Simulation summary

Crystal	Symmetry	measured	Functional	Remark	Volume [Å³ per atom]
Ag4Al3	I4/mmm	-	PET-OMat-S (machine-learned potential)	-	17.0
ordered Ga<sub>0.25</sub>In<sub>0.75</sub>Sb<sub>0.75</sub>As<sub>0.25</sub>	Pm	-	PBEsol	-	31.5
IrSnSe	P2<sub>1</sub>/c	-	PBEsol	-	20.0
ordered Cd<sub>0.8</sub>Zn<sub>0.2</sub>Se<sub>0.8</sub>S<sub>0.2</sub>	P1	-	Stillinger-Weber (force field)	-	26.0
FrOsF<sub>6</sub>	R-3	-	PBEsol	-	19.3
AgCu<sub>3</sub>	P4/nmm	-	EAM (force field)	-	13.2
ordered CsPbI<sub>2.25</sub>Br<sub>0.75</sub>	Pm	-	HSE06	-	45.8
Pt<sub>4</sub>Cu<sub>5</sub>Ge	P-1	-	PET-OMat-S (machine-learned potential)	-	13.7
ordered Pd<sub>4</sub>Te<sub>0.5</sub>S<sub>0.5</sub>	P-4	-	rev-vdW-DF2	-	16.0
NiTaO4	I41md	-	PBEsol	-	10.5
CrP<sub>4</sub>	C2/c	-	r2SCAN	-	14.9
Cu<sub>4</sub>AlGa<sub>2</sub>BS<sub>8</sub>	C2	-	PBEsol	doubtful: it relaxed to a cell whose proportions differ from the given one's by over 8%	17.2
Hf<sub>2</sub>PtS<sub>6</sub>	C2/m	-	r2SCAN+D3(BJ)	-	21.1
NiAuSnBi	P3m1	-	PBEsol	-	20.6
Cu<sub>3</sub>Sb	Pm-3m	-	r2SCAN	-	14.5
La<sub>3</sub>Ag<sub>2</sub>NiGaSn<sub>2</sub>	Amm2	-	HSE06	-	24.1
AlS	Fm-3m	-	LDA	-	16.5
La<sub>2</sub>PtAs<sub>2</sub>	P6<sub>3</sub>/mmc	-	r2SCAN	-	25.4
ScAl<sub>3</sub>Se<sub>4</sub>Te<sub>2</sub>	C2	-	r2SCAN	-	24.8
KRhTe<sub>2</sub>	P-3m1	-	PBEsol	-	27.5
PtNi<sub>3</sub>	R-3m	-	EAM (force field)	-	11.4
Na<sub>3</sub>Li<sub>2</sub>SbO<sub>5</sub>	Cm	-	N12	-	11.9
ordered NiS<sub>0.5</sub>Se<sub>1.5</sub>	C2/m	-	r2SCAN+D3(BJ)	-	17.2
Sr<sub>3</sub>Al<sub>2</sub>Sn<sub>2</sub>	Immm	volume 31.21 Å³/atom (diffraction)	PBEsol	-	30.8